DFT results

1. NH$_4$HPCl$_3$ in P$\bar{1}$, no. 2: r²SCAN+D4 density 1.71 g/cm3
2. RuTi$_3$C$_3$ in P4/mmm, no. 123: r²SCAN formation energy -0.72 eV atom⁻¹
3. AuCu$_2$CsTe$_2$ in C2/m, no. 12: HSE06 computed direct gap E$_g$^dir 1.01 eV
4. LiZnPS4 in I-4: PBE density 2.50 g/cm3, energy relative to the most stable decomposition products -9 meV per atom, E$_{coh}$ 3.31 eV atom⁻¹
5. CsCl-type HgMn: r²SCAN maximum on-site magnetic moment 4.25 Bohr magnetons, net magnetization 0.00 T, abs(P(E$_F$)) 0.0 %, ferromagnetic stabilization energy relative to the lowest competing magnetic order -56.1 meV per magnetic atom; vs lab value: ordered moment 3.7 μB (powder, for Mn, neutron diffraction)
6. WTl$_4$O$_5$ in F$\bar{4}$3m, no. 216: r²SCAN formation energy -1.34 eV atom⁻¹
7. MnVO$_7$S in P2$_1$, no. 4: r²SCAN+rVV10 density 3.33 g/cm3, energy relative to the most stable decomposition products 32 meV per atom, E$_{coh}$ 5.11 eV atom⁻¹
8. ThAl$_2$CaO$_6$ in P2$_1$/m, no. 11: HSE06 computed band gap E$_g$ 6.45 eV
9. MnCl$_3$ in Fddd, no. 70: r²SCAN+U net magnetization 0.00 μ_B/atom
10. Ni$_2$ScSi$_3$ in I4/mmm, no. 139: r²SCAN density 4.86 g/cm3, energy relative to the most stable decomposition products 12 meV per atom, E$_{coh}$ 5.23 eV atom⁻¹, total DOS at the Fermi energy 0.37 per eV per atom
11. Cs5CoCl4F4 in P4/mmm: r²SCAN formation energy -2.38 eV atom⁻¹
12. PbTlCl$_3$ in Cmcm, no. 63: r²SCAN+rVV10 computed direct gap E$_g$^dir 3.27 eV
13. AgF$_2$ in Pbca, no. 61: PBE formation energy -1.14 eV atom⁻¹; vs lab value: formation enthalpy -354 kJ/mol (298.15 K)
14. CuNa$_2$P in P6$_3$/mmc, no. 194: HSE06 computed band gap E$_g$ 0.53 eV
15. MoCl$_3$ in P6$_3$/mcm, no. 193, u: 3.7, j: 0.76, double counting: following, kelvin: 600: PBEsol+DMFT at 600 K with U = 3.7 eV and J = 0.76 eV, paramagnetic paramagnetic DMFT band gap 1.0 eV, largest long-lived local moment along one axis in paramagnetic DMFT 2.8 Bohr magnetons, maximum root-mean-square z component of the instantaneous local moment in DMFT 3.01 Bohr magnetons
16. Be$_3$NiFe$_2$ in P6$_3$/mmc, no. 194: PBE formation energy -0.23 eV atom⁻¹
17. YMnO3 in P63cm: r²SCAN volume 12.3 A^3/atom; vs lab value: volume 12.37 Å³/atom (180 K, diffraction)
18. Ta$_2$Ti$_2$K$_4$O$_{11}$ in R$\bar{3}$m, no. 166: r²SCAN+U net magnetization 0.00 μ_B/atom
19. TaNiSr$_2$O$_6$ in C2/m, no. 12: r²SCAN maximum on-site magnetic moment 1.67 Bohr magnetons, net magnetization 0.00 T, ferromagnetic stabilization energy relative to the lowest competing magnetic order -1 meV per magnetic atom
20. Sn$_4$AgCs$_3$ in Pmmn, no. 59: mBJ computed E$_g$^dir − E$_g$ (mBJ) 0.40 eV
21. Ni$_4$Ti$_3$Sb$_4$ in P$\bar{4}$3m, no. 215: PBE net magnetization 0.00 μ_B/atom
22. B4Se5S in P21/m: HSE06 computed band gap E$_g$ 2.50 eV
23. ReTiSr$_2$O$_6$ in P4/mmm, no. 123: HSE06 computed direct gap E$_g$^dir 2.38 eV, density 6.91 g/cm3
24. Co3InGe2 in P6/mmm: r²SCAN volume 14.3 A^3/atom
25. PtCuF$_6$ in P$\bar{1}$, no. 2: PBE volume 13.2 A^3/atom
26. TaBiK$_2$O$_6$ in Cmmm, no. 65: HSE06 computed band gap E$_g$ 0.67 eV
27. KGa(SO4)2 in P-3: HSE06 computed direct gap E$_g$^dir 7.20 eV, density 3.05 g/cm3, energy relative to the most stable decomposition products -38 meV per atom
28. Cs$_2$SnGeBi$_2$ in P3m1, no. 156: PBE volume 42.6 A^3/atom
29. FeIr3 in Pm-3m: PBE net magnetization 0.00 μ_B/atom
30. Ga$_2$S$_3$ in P2$_1$/c, no. 14: HSE06 computed band gap E$_g$ 3.38 eV; vs lab value: Ga2S3 (Cc): band gap 3.2 eV
31. MnCs$_2$GeCl$_6$ in Fm$\bar{3}$m, no. 225: r²SCAN volume 28.1 A^3/atom
32. HfGa$_2$Te$_4$ in P3m1, no. 156: r²SCAN+D4 volume 31.4 A^3/atom